crystal, symmetry, case, experiment, functional, calculated band gap [eV]
Li2Al2SiS6, "C2, monoclinic", -, -, r2SCANh, 4.34
Na3LuF6, Pm, -, -, r2SCAN+rVV10, 6.53
BaPbS2, "P4/mmm, tetragonal", -, -, DD-r2SCANH with spin-orbit coupling, 1.13
wurtzite zinc monoxide, -, -, band gap 3.2 eV (300 K), an optimally tuned hybrid with spin-orbit coupling, 3.22
HfTi3Os4, "Im-3m, cubic", -, -, DFT (r2SCAN), 0.00
SrPbS2, "P4/mmm, tetragonal", -, -, hybrid DFT (HSE06), 1.29
RbGaO2, Cmce, no spin, -, DFT (r2SCAN), 3.58
Li6BeO4, "P-4m2, tetragonal", -, -, hybrid DFT (HSE06), 6.80
BaPdSn, P213, -, -, DFT-PBE, 0.00
NbSeCl3, "P2/c, monoclinic", -, -, r2SCAN+D4, 1.05
NaCoSe2, "P-3m1, trigonal", -, -, hybrid DFT (HSE06), 1.29
LiCa2NTe, P4/mmm, -, -, hybrid DFT (HSE06), 1.31
magnesium metaniobate, "Pbcn, orthorhombic", -, "optical gap 4.2 eV (single crystal, 15 K, optical absorption edge)", hybrid DFT (HSE06), 5.20
SrGa2SbH2, "P1, triclinic", no spin, -, DFT (r2SCAN), 0.96
NbTeI, R3m, -, -, r2SCAN+rVV10, 0.55
strontium trisulfide, "P-421m, tetragonal", -, -, hybrid DFT (HSE06), 2.60